DFT results

HfMoSe3Te (space group P3m1) by r²SCAN+rVV10 -> Hill shear modulus 27.43 GPa, E_VRH 65.86 GPa, elastic stiffness c11 121.7 GPa, elastic stiffness c12 18.47 GPa, elastic stiffness c13 13.16 GPa, elastic stiffness c33 40.77 GPa
La6Co2Pd (space group P-31m, #162), P-31m atomic arrangement with 33% mixed pairs by r²SCAN -> density of electronic states g(E) within roughly 0.4 eV on either side of the Fermi level 1.030 states/eV per atom, configurational energy relative to the ordered P-31m structure containing 67% unlike pairs 14.93 meV per atom
InGa2P2Sb (space group Imm2) by r²SCAN -> mean atomic volume 24.5 Å³ per atom
Sn2PtSe6 (space group P-3m1, #164), using the Sn2PtS6 cell parameters by r²SCAN+rVV10 -> Hill shear modulus 32.57 GPa, E_VRH 85.98 GPa, elastic stiffness c11 185.3 GPa, elastic stiffness c12 71.17 GPa, elastic stiffness c13 51.38 GPa, elastic stiffness c33 77.00 GPa
GaAl2As3 (space group P3m1, #156), using the GaAl2P3 cell parameters by HSE06@PBE -> computed direct gap E_g,dir 2.622 eV
Rb2Ag2ZrSe4 (space group C222, #21), under 1 GPa pressure by PBEsol -> optical absorption threshold at 10 per micron 2.542 eV, reflectivity R(λ = 589 nm) 25.71 %, refractive index at 589 nm 3.051, k at 589 nm 0.132, refractive index at 193 nm 2.088, k at 193 nm 1.470
silver selenogallate (space group P3m1, #156) by r²SCAN -> formation energy per atom -0.38 eV/atom; vs experiment: AgGaSe2 (I-42d): formation enthalpy -239.4 kJ/mol, or -0.6203 eV/atom (298 K, EMF)
Co2PdFe4 (space group I4mm, #107), biaxial ε_∥ = +1.6%, (110) plane by MACE-MPA-0 (machine-learned potential) -> energy relative to the unstrained structure 6.354 meV per atom, average in-plane stress (tensile positive) 4.984 GPa
TiMoReS6 (space group P3m1, #156) by r²SCAN+rVV10 -> formation energy per atom -0.98 eV/atom
CoPt4 (space group I4/mmm, #139), ferromagnetic (001) sheets with alternating magnetization by r²SCAN -> magnetic moment per atom 0.00 μB per atom
WSSe (space group Pm, #6), ε_[001] = +0.75%, uniaxial by r²SCAN+rVV10 -> computed direct gap E_g,dir 1.369 eV; vs experiment: WSSe (alloy, P63/mmc): optical gap 1.77 eV (1 layer, micro-photoluminescence peak)
Nb6Cr5Ni (space group Immm, #71) by r²SCAN -> Debye temperature from elastic wave velocities 381.6 K
Mg3ZnV2O8 (space group R-3m, #166), ε_[0001] = +1.2%, uniaxial by r²SCAN -> mean atomic volume 10.4 Å³ per atom
C8H8N18O8 (space group P-1), +1% biaxial strain in the (001) plane by SevenNet-0+D3(BJ) (machine-learned potential) (remark: doubtful: it relaxed to a cell whose proportions differ from the given one's by over 8%) -> mean atomic volume 11.0 Å³ per atom; vs experiment: unstrained C8H8N18O8 (P-1): volume 10.31 Å³/atom (85 K, diffraction)
TiMo3As8 (space group Pm) by LDA -> density of electronic states g(E) within roughly 0.4 eV on either side of the Fermi level 0.470 states/eV per atom
PuFe2Si2 (space group I4/mmm, #139) by r²SCAN+SOC (remark: not the ground state) -> density of electronic states g(E) within roughly 0.4 eV on either side of the Fermi level 1.169 states/eV per atom, max. atomic spin moment m_s 4.533 μB, magnitude of the largest atomic orbital magnetic moment 1.658 μB